Computed values

When the (11-20) surface of In2GaAs3 (P3m1) (8.4 Å film) is calculated with PBE+D3(BJ), the electron affinity is 3.8 eV. When a tetragonal rutile O<sub>2</sub>V(100) slab (6.8 Å thick layer) is calculated with DFT (PBE), the density of states within about 0.2 eV of the Fermi level is 0.838 states/eV per atom. We ran DFT (PBEsol) on Au<sub>3</sub>In (Fmmm, no. 69) and found that its volume is 18 Å³/atom. When Au3In (Pmmn) is measured, the volume is 17.98 Å³/atom (diffraction). We ran DFT-LDA on Cl<sub>S</sub> (next to 1 Hg and 3 Mg) in ordered Mg<sub>0.5</sub>Hg<sub>0.5</sub>S (R3m, no. 160) (1/14 substitution) (remark: doubtful: it includes the strain energy of another functional's geometry) and found that its substitution energy is 0.5 eV. We ran PBE+D3(BJ) on neutral Ta<sub>W</sub> (site 1 of 3) in Se<sub>8</sub>TaW<sub>3</sub> (Pmm2, no. 25) (relative to the pure elements, supercell of 24 atoms) and found that its formation energy is -0.7 eV. We ran DFT (PBE) on neutral V<sub>O</sub> (next to 6 Mg) in GaLiMg<sub>6</sub>O<sub>8</sub> (P4/mmm, no. 123) (32-atom supercell) and found that its mean outward shift of the defect site's first shell of neighbours is 0.011 Å and its largest shift of a host atom is 0.018 Å. We ran HSE06 hybrid DFT on rock-salt SeSn and found that its calculated widest gap near the Fermi level is 0.272 eV and its calculated gap between filled and empty levels is 0.272 eV. Measurements on SeSn (orthorhombic, Pnma) find a band gap of 0.9 eV. We ran SevenNet-0+D3(BJ) (machine-learned potential) on Cl<sub>2</sub>NbS<sub>2</sub> (C2/m, no. 12) and found that its volume is 20 Å³/atom. In the lab, it shows a volume of 21.75 Å³/atom (diffraction). When Ga3AlO6 (Cm) is calculated with HSE06@PBE, the calculated widest gap near the Fermi level is 4.501 eV and the calculated gap between filled and empty levels is 4.501 eV. Measurements on Al0.5Ga1.5O3 (alloy, monoclinic beta, C2/m) find a band gap of 5.15 eV (film, XPS energy loss onset). When ordered GaAs<sub>0.5</sub>Sb<sub>0.5</sub> (P3m1, no. 156) is calculated with r2SCAN meta-GGA, the lattice constant a is 4.163 Å, the lattice constant c is 6.876 Å, the density is 5.409 g/cm³, the mean distance to the nearest neighbour is 2.513 Å and the shortest distance between two atoms is 2.467 Å. When In<sub>Mg</sub> in ordered Mg<sub>0.5</sub>Zn<sub>0.5</sub>O (P3m1, no. 156) (doped at 1 in 9, biaxially strained by -1.5% in the (0001) plane) is calculated with DFT-LDA (remark: doubtful: it includes the strain energy of another functional's geometry), the substitution energy is 3.8 eV. We ran DFT (PBE) on Fe<sub>Ga</sub> in a sheet of GaS (1/18 substitution) (remark: doubtful) and found that its net spin moment of the cell is 4.998 μB. When Ni substituting for Co (14-fold site) in Ru2Co3Si5 (P4/mmm) (1 in 12) is calculated with DFT (PBEsol), the density of states within about 0.4 eV of the Fermi level is 0.513 states/eV per atom. When a tetragonal Pt<sub>2</sub>Si(100) slab (5.9 Å thick layer) is calculated with DFT (PBEsol), the surface energy is 1.8 J/m2. When the (11-20) surface of AgCuCl2 (P3m1) (5.9 Å film) is calculated with DFT (PBE), the ionization potential is 5.6 eV. When Al<sub>2</sub>Ga<sub>4</sub>S<sub>3</sub>Se<sub>9</sub>Tl<sub>6</sub> (Cm, no. 8) is calculated with PBE+D4 (remark: doubtful: it includes the strain energy of another functional's geometry), the energy of mixing from Tl2Ga2SSe3 and Tl2Al2SSe3 in the P3m1 structure is -3.857 meV/atom. We ran DFT (PBE) on C<sub>2</sub>HfN<sub>2</sub>Zr<sub>3</sub> (Cmmm, no. 65) and found that its formation energy is -1.4 eV/atom. When alpha-La<sub>2</sub>S<sub>3</sub> is calculated with DFT-LDA, the lattice constant a is 7.426 Å, the lattice constant b is 4.092 Å, the lattice constant c is 15.51 Å, the density is 5.271 g/cm³, the mean distance to the nearest neighbour is 2.844 Å and the shortest distance between two atoms is 2.830 Å. Experimentally, it has a = 7.66, b = 4.22, c = 15.95 Å (diffraction, on the paper's own axes) and a density of 4.93 g/cm³ (type A). When a WZ AlAs(10-10) slab (10.5 Å thick layer) is calculated with r2SCAN+D3(BJ) (remark: doubtful: it includes the strain energy of another functional's geometry), the surface energy is 0.9 J/m2. When a Ge<sub>2</sub>PbSi(11-20) slab (R3m, no. 160) (8.3 Å thick layer) is calculated with PBEsol+D3(BJ), the work function is 4.6 eV. We ran PW91 on an alpha-quartz BeF<sub>2</sub>(0001) slab (P3<sub>1</sub>21, no. 152) (7.0 Å thick layer) (remark: doubtful: it includes the strain energy of another functional's geometry) and found that its surface energy is 0.8 J/m2. When MoNaO<sub>2</sub> (R-3m, no. 166) is calculated with DFT (PBEsol), the formation energy is -1.8 eV/atom. When InGaO3 (R3c) is calculated with r2SCAN meta-GGA, the lattice constant a is 5.264 Å and the lattice constant c is 13.82 Å. We ran DFT (PBE) on Zn<sub>Au</sub> in AsAuCu<sub>2</sub>S<sub>4</sub> (P-42m, no. 111) (1/4 substitution) (remark: doubtful: the average over energy may be far from the value at the Fermi level itself, and can even change the other way) and found that its density of states within about 0.4 eV of the Fermi level is 0.453 states/eV per atom.